Relaxed structures from a DFT study of K on Ta's site in Ta3N5 (Cmcm)

They can include metastable forms and reference structures, such as a clean host or a free molecule. Learned potentials proposed many of the starting structures, and made any amorphous part.

A periodic cell (KN50Ta29, charge -3, net moment 1 μB), relaxed in DD-RSH-CAM:
80
Lattice="0 -10.2616 0 0 0 10.2984 -9.6807 -5.1308 0" pbc="T T T"
Ta -7.736 -11.652 0.626
Ta -3.862 -11.63 0.634
Ta -9.674 -6.498 0.581
Ta -5.808 -6.496 0.635
Ta -1.935 -6.519 0.624
N -0.003 -7.095 0.737
N -5.805 -12.237 0.764
N -7.748 -7.086 0.759
N -3.879 -7.108 0.765
N -1.933 -1.958 0.759
N -0.002 -9.774 1.099
N -7.735 -9.808 1.236
N -3.904 -9.78 1.23
N -1.965 -4.682 1.236
N -5.791 -4.649 1.228
N -5.818 -7.571 2.54
N -0.005 -2.543 2.469
N -3.874 -2.437 2.53
N -7.731 -12.711 2.56
Ta -7.733 -8.295 2.563
Ta -0.015 -8.256 2.608
Ta -3.895 -8.244 2.572
N -1.957 -7.592 2.567
Ta -1.977 -3.164 2.557
Ta -5.815 -3.112 2.575
N -9.676 -15.014 3.664
N -7.678 -9.784 3.935
N -3.877 -9.759 3.942
N -1.992 -4.66 3.931
N -5.794 -4.627 3.94
N -5.764 -12.21 4.328
N -9.678 -12.136 4.265
N -7.742 -7.111 4.313
N -3.915 -7.072 4.331
N -1.952 -1.997 4.303
Ta -0.003 -1.356 4.252
Ta -3.851 -11.609 4.54
Ta -5.827 -6.477 4.543
Ta -7.761 -11.689 4.582
Ta -1.918 -6.56 4.581
Ta -7.738 -8.893 5.721
Ta -1.934 -3.765 5.713
Ta -3.894 -8.835 5.772
Ta -5.772 -3.703 5.772
N -5.822 -8.224 5.917
N -3.845 -3.096 5.922
N -7.55 -13.219 5.956
N -9.676 -8.481 5.97
N -2.114 -8.097 5.961
K -9.665 -14.247 6.083
N -0.06 -1.104 6.184
N -7.729 -10.691 6.39
N -3.839 -10.716 6.37
N -5.84 -5.583 6.37
N -1.946 -5.563 6.387
Ta -3.838 -12.252 7.742
Ta -7.721 -12.224 7.72
Ta -5.816 -7.121 7.744
Ta -1.929 -7.096 7.718
N -5.732 -12.955 7.792
N -7.721 -7.877 7.781
N -3.936 -7.82 7.794
Ta -9.669 -7.247 7.807
N -1.952 -2.759 7.788
N -9.671 -12.634 7.948
N -9.667 -5.607 8.961
N -7.634 -10.723 9.11
N -3.857 -10.728 9.083
N -5.806 -5.598 9.085
N -2.027 -5.597 9.111
N -7.718 -13.418 9.537
N -1.956 -8.299 9.529
Ta -0.005 -8.847 9.633
N -9.678 -8.353 9.626
N -5.812 -8.262 9.582
N -3.865 -3.128 9.589
Ta -7.723 -8.896 9.693
Ta -3.887 -8.875 9.677
Ta -1.966 -3.765 9.685
Ta -5.801 -3.742 9.675

A periodic cell (KN50Ta29, charge -4), relaxed in DD-RSH-CAM with forces of up to 0.12 eV/Å left:
80
Lattice="0 -10.2616 0 0 0 10.2984 -9.6807 -5.1308 0" pbc="T T T"
Ta -7.744 -11.649 0.628
Ta -3.859 -11.635 0.633
Ta -9.674 -6.49 0.573
Ta -5.811 -6.503 0.634
Ta -1.924 -6.52 0.626
N -0.001 -7.082 0.737
N -5.802 -12.238 0.766
N -7.752 -7.086 0.759
N -3.881 -7.11 0.766
N -1.929 -1.958 0.759
N -0.001 -9.765 1.105
N -7.749 -9.802 1.232
N -3.916 -9.784 1.23
N -5.778 -4.654 1.23
N -1.953 -4.678 1.232
N -5.83 -7.568 2.542
N -0.006 -2.542 2.49
N -3.861 -2.434 2.532
N -7.725 -12.726 2.561
Ta -7.76 -8.292 2.571
Ta -0.014 -8.288 2.625
Ta -3.904 -8.248 2.568
N -1.961 -7.608 2.567
Ta -1.952 -3.163 2.563
Ta -5.806 -3.116 2.571
N -9.678 -15.023 3.665
N -7.683 -9.788 3.927
N -3.873 -9.766 3.94
N -1.988 -4.67 3.923
N -5.794 -4.636 3.939
N -5.755 -12.214 4.316
N -9.675 -12.11 4.262
N -7.751 -7.12 4.344
N -3.923 -7.076 4.322
N -1.948 -2.013 4.33
Ta -0.01 -1.353 4.375
Ta -3.847 -11.62 4.546
Ta -7.746 -11.687 4.575
Ta -1.929 -6.566 4.574
Ta -5.832 -6.49 4.55
Ta -7.764 -8.911 5.727
Ta -1.91 -3.79 5.716
Ta -3.902 -8.84 5.765
Ta -5.76 -3.706 5.764
N -5.811 -8.222 5.917
N -3.851 -3.093 5.924
K -9.658 -14.118 6.005
N -7.527 -13.212 5.955
N -9.676 -8.645 5.979
N -2.129 -8.096 5.961
N -0.104 -0.959 6.223
N -7.64 -10.71 6.391
N -3.85 -10.718 6.371
N -5.833 -5.584 6.37
N -2.025 -5.586 6.388
Ta -3.837 -12.255 7.734
Ta -7.705 -12.22 7.725
Ta -9.678 -7.196 7.684
Ta -5.817 -7.124 7.736
Ta -1.935 -7.098 7.722
N -5.729 -12.965 7.802
N -7.728 -7.854 7.753
N -3.937 -7.829 7.802
N -1.948 -2.744 7.766
N -9.668 -12.623 7.956
N -9.661 -5.611 8.997
N -7.639 -10.719 9.112
N -3.857 -10.728 9.081
N -5.805 -5.598 9.082
N -2.02 -5.596 9.113
N -7.713 -13.422 9.544
N -1.957 -8.305 9.535
Ta -0.001 -8.865 9.624
N -9.68 -8.343 9.614
N -5.824 -8.259 9.575
N -3.854 -3.126 9.585
Ta -7.753 -8.882 9.686
Ta -3.893 -8.875 9.671
Ta -1.94 -3.757 9.678
Ta -5.794 -3.744 9.673

A periodic cell (KN50Ta29, charge +1, net moment 1 μB), relaxed in DD-RSH-CAM with forces of up to 1.08 eV/Å left:
80
Lattice="0 -10.2616 0 0 0 10.2984 -9.6807 -5.1308 0" pbc="T T T"
Ta -7.745 -11.622 0.615
Ta -3.879 -11.642 0.611
Ta -9.649 -6.467 0.624
Ta -5.784 -6.479 0.624
N -9.671 -12.239 0.715
N -5.813 -12.246 0.739
N -7.725 -7.096 0.745
Ta -1.931 -6.562 0.67
N -1.917 -1.994 0.727
N -3.877 -7.128 0.774
N -0.008 -9.779 1.108
N -7.718 -9.768 1.241
N -3.874 -9.786 1.209
N -2.007 -4.684 1.24
N -5.818 -4.65 1.207
N -1.947 -7.586 2.543
Ta -5.826 -3.106 2.545
Ta -1.994 -3.1 2.515
N -3.873 -2.431 2.512
N 0 -2.37 2.538
Ta -9.636 -13.398 2.649
N -7.73 -12.677 2.561
Ta -3.869 -8.269 2.604
Ta -7.694 -8.25 2.593
N -5.793 -7.56 2.596
N -9.51 -14.98 3.72
N -3.872 -9.793 3.92
N -5.712 -4.634 3.904
N -1.873 -4.596 3.889
N -7.724 -9.71 3.957
N -5.781 -12.226 4.311
N -0.021 -7.001 4.256
N -1.975 -2.042 4.334
Ta -0.047 -1.334 4.265
N -7.754 -7.001 4.393
Ta -1.88 -6.391 4.392
Ta -3.891 -11.628 4.512
N -3.812 -7.165 4.458
Ta -5.78 -6.443 4.53
Ta -7.804 -11.661 4.585
Ta -7.832 -8.811 5.731
Ta -5.74 -3.662 5.723
N -1.076 -9.991 5.83
Ta -4.065 -8.903 5.782
Ta -1.909 -3.699 5.759
N -7.558 -13.184 5.908
N -5.885 -8.309 5.915
N -3.811 -3.138 5.905
N -0.034 -2.862 5.971
N -1.741 -9.068 6.06
N -1.885 -5.684 6.268
N -5.826 -5.581 6.345
N -4.026 -10.769 6.35
N -7.941 -10.635 6.382
K -8.367 -5.037 6.799
N -3.791 -7.832 7.572
Ta -3.895 -12.269 7.738
Ta -7.774 -12.191 7.656
Ta -5.755 -7.124 7.742
N -5.756 -12.971 7.754
N -7.719 -7.748 7.777
Ta -1.846 -7.013 7.795
N -1.976 -2.787 7.767
N -9.67 -12.753 7.859
Ta -0.045 -2.23 8.001
N -0.042 -0.525 8.959
N -7.611 -10.712 9.104
N -3.819 -10.749 9.071
N -5.794 -5.61 9.066
N -1.946 -5.615 9.097
N -7.742 -13.42 9.49
N -5.736 -8.275 9.496
N -1.948 -8.272 9.543
Ta -0.002 -8.828 9.647
N -9.669 -8.416 9.584
N -3.887 -3.157 9.579
Ta -7.633 -8.899 9.701
Ta -3.832 -8.911 9.703
Ta -2.032 -3.783 9.743
Ta -5.838 -3.739 9.657

A periodic cell (KN50Ta29, charge +3, atomic moments summing to 0.7 μB), relaxed in r2SCAN with forces of up to 0.62 eV/Å left:
80
Lattice="0 -10.2616 0 0 0 10.2984 -9.6807 -5.1308 0" pbc="T T T"
Ta -7.749 -11.629 0.581
Ta -3.894 -11.629 0.61
Ta -9.642 -6.477 0.627
Ta -5.797 -6.453 0.619
N -5.827 -12.231 0.728
N -7.725 -7.094 0.747
N -0.013 -7.107 0.712
Ta -1.974 -6.528 0.671
N -1.921 -1.976 0.744
N -3.896 -7.102 0.76
N -9.664 -14.913 1.193
N -7.679 -9.781 1.22
N -3.876 -9.775 1.225
N -5.853 -4.628 1.213
N -2.073 -4.66 1.257
Ta -5.852 -13.345 2.548
N -9.663 -7.598 2.517
N -1.963 -7.521 2.534
Ta -2.036 -3.104 2.529
N -3.899 -2.414 2.537
Ta -9.676 -13.318 2.583
N -7.761 -12.642 2.568
Ta -7.648 -8.298 2.559
Ta -3.863 -8.27 2.602
N -5.773 -7.564 2.603
N -9.631 -15.009 3.642
N -3.81 -9.767 3.93
N -7.749 -9.735 3.95
N -5.704 -4.616 3.889
N -1.848 -4.576 3.904
Ta -9.677 -6.604 4.192
N -5.808 -12.199 4.343
N -0.063 -7.121 4.329
N -7.723 -6.996 4.393
Ta -1.888 -6.388 4.394
N -1.961 -1.982 4.354
Ta -3.897 -11.609 4.514
N -3.794 -7.157 4.502
Ta -5.767 -6.418 4.512
Ta -7.828 -11.688 4.571
Ta -7.848 -8.852 5.737
Ta -5.758 -3.656 5.731
N -0.973 -10.101 5.81
Ta -4.099 -8.863 5.791
Ta -1.927 -3.682 5.784
N -7.62 -13.242 5.889
N -5.898 -8.364 5.921
N -3.824 -3.131 5.896
N -0.025 -2.832 5.934
N -1.641 -9.241 6.045
N -1.885 -5.657 6.28
N -5.812 -5.59 6.34
N -8.01 -10.663 6.387
N -3.951 -10.746 6.365
K -8.303 -5.104 6.862
N -3.767 -7.804 7.549
Ta -7.811 -12.23 7.635
N -5.79 -12.952 7.733
Ta -3.902 -12.259 7.728
N -7.725 -7.747 7.76
N -0.049 -7.725 7.814
Ta -5.758 -7.117 7.753
Ta -1.872 -6.955 7.82
N -1.974 -2.77 7.762
Ta -0.047 -2.227 7.999
N -0.073 -0.525 8.984
N -7.655 -10.718 9.069
N -3.818 -10.741 9.071
N -5.812 -5.6 9.055
N -1.907 -5.573 9.109
N -7.773 -13.429 9.48
N -5.737 -8.279 9.482
N -9.67 -8.406 9.599
N -1.965 -8.254 9.559
N -3.905 -3.15 9.57
Ta -7.633 -8.899 9.674
Ta -3.837 -8.907 9.712
Ta -0.034 -8.823 9.65
Ta -5.855 -3.723 9.652
Ta -2.043 -3.742 9.763
